DFT results

crystal & symmetry & case & measured & functional & remark & result \\
\hline
TaNb$_2$CN$_2$ & C2 & P atom occupying a C lattice site, under +2.4% of biaxial strain in the (100) plane (on the ordered crystal's own axes), 1 in 4 & - & DFT (LDA) & - & substitution energy E$_{sub}$ 0.24 eV \\
AgSbTeSe & I-4m2 & - & - & LAK & doubtful: it includes the strain energy of another functional's geometry & ΔH$_{mix}$ relative to AgSbTe$_2$ (P4/mmm) and AgSbSe$_2$ (P4/mmm) 16.99 meV/atom \\
In$_2$AlSb$_3$ & P3m1 & - & - & DFT-PBEsol & - & cell length a 4.521 angstrom; c 11.05 angstrom; ρ 5.280 g/cm3; mean nearest-neighbour distance 2.735 angstrom; shortest interatomic distance 2.656 angstrom \\
Ta$_2$WMo$_3$ & Amm2 & - & - & DFT-PBE & - & DOS within ~0.2 eV of E$_F$ 0.515 states/eV per atom \\
Fe3Sn & P63/mmc & (0001) surface, 4.3 Å film & - & DFT-PBE & - & work function 4.47 eV \\
BiInH$_6$ & P4/mmm & neutral Li interstitial, 32-atom cell, from the pure elements & - & SevenNet-0 (machine-learned potential) & - & E$_{form}$ -1.69 eV \\
rock-salt tin telluride & Fm$\bar{3}$m & - & bulk modulus 37.8 GPa (isotropic average of measured elastic constants) & PET-MAD-S 1.6 (machine-learned potential) & - & bulk modulus K 38 GPa \\
(100)-oriented D022 vanadium trialuminide surface & - & 3.7 Å film & - & DFT-r2SCAN & doubtful: it includes the strain energy of another functional's geometry & surface formation energy 1.97 J/m^2 \\
(110)-oriented zinc-blende hafnium carbide surface & - & 10.7 Å film & - & DFT (LDA) & - & ionization potential 3.49 eV \\
ZnScGaO4 & R3m & neutral Ga vacancy, 28-atom cell & - & DFT-HSE06 & - & calculated max. energy gap near E$_F$ 3.261 eV; calculated E$_{gap}$ (HOMO-LUMO) 0.057 eV; net spin magnetisation per cell 3 μB; largest local spin magnetic moment μ$_{spin}$ 0.402 μB \\
Cd$_2$Zn$_5$O$_7$ & R3m & N atom occupying an O lattice site (site 5 of 7), 14.3% N & - & DFT-PBE & doubtful & net spin magnetisation per cell 0.349 μB; largest local spin magnetic moment μ$_{spin}$ 0.153 μB \\
Mg$_2$SnS$_4$ & Pnma & Au atom occupying a Mg lattice site (site 1 of 2), 1 in 8 & - & HSE06@PBE & - & calculated E$_{gap}$ (HOMO-LUMO) 0.809 eV; net spin magnetisation per cell 0.979 μB; largest local spin magnetic moment μ$_{spin}$ 0.286 μB \\
AlF3 & Cmcm & neutral Al vacancy (site 2 of 2), 24-atom cell & - & DFT-PBE & - & average nearest-neighbor outward relaxation at the defect site -0.032 angstrom; maximum change in position of a host atom 0.369 angstrom \\
Al$_4$As$_2$PSb & Pm & - & - & SCAN & - & calculated electronic band gap 0.87 eV \\
(11$\bar{2}$0)-oriented trigonal barium disilicide surface & P$\bar{3}$m1 & 6.1 Å film & - & PET-OMAD-S (machine-learned potential) & - & surface formation energy 0.58 J/m^2 \\
Co$_2$NiSi$_6$ & Immm & - & - & DFT-PBE & - & cell length a 3.800 angstrom; b lattice parameter 5.374 angstrom; c 11.39 angstrom; ρ 4.929 g/cm3; mean nearest-neighbour distance 2.317 angstrom; shortest interatomic distance 2.311 angstrom \\
NbW2 & Cmmm & (010) surface, 6.8 Å film & - & RPBE & - & work function 4.71 eV \\
(001)-oriented tetragonal scheelite bismuth vanadate surface & - & 5.8 Å film & - & optB86b-vdW & - & ionization potential 7.42 eV \\
(100)-oriented beta-gallium oxide surface & - & 11.9 Å film & - & DFT-PBE & - & ionization potential 7.02 eV \\
CuSi$_2$N$_3$ & Cmc2$_1$ & - & - & DFT-r2SCAN & - & calculated electronic band gap 3.02 eV \\
ZrN (zirconium nitride) & P6$_3$/mmc & (10$\bar{1}$0) surface plane, 11.0 Å film & - & DFT-PBEsol & - & mean nearest-neighbour distance 2.239 angstrom; slab thickness between the outermost nuclei 9.468 angstrom; shortest interatomic distance 2.168 angstrom \\
Ga$_5$AlAs$_6$ & P3m1 & neutral Ga-site vacancy (site 2 of 5), 36-atom cell & - & DFT-r2SCAN & - & average nearest-neighbor outward relaxation at the defect site -0.155 angstrom; maximum change in position of a host atom 0.194 angstrom \\
(010)-oriented FeCoNi surface & Imm2 & 5.3 Å film & - & DFT-PBEsol & - & mean nearest-neighbour distance 2.433 angstrom; slab thickness between the outermost nuclei 3.477 angstrom; shortest interatomic distance 2.425 angstrom \\
(10$\bar{1}$0)-oriented MgZrN$_2$ surface & R$\bar{3}$m & 5.6 Å film & - & DFT-PBE & - & work function 3.90 eV \\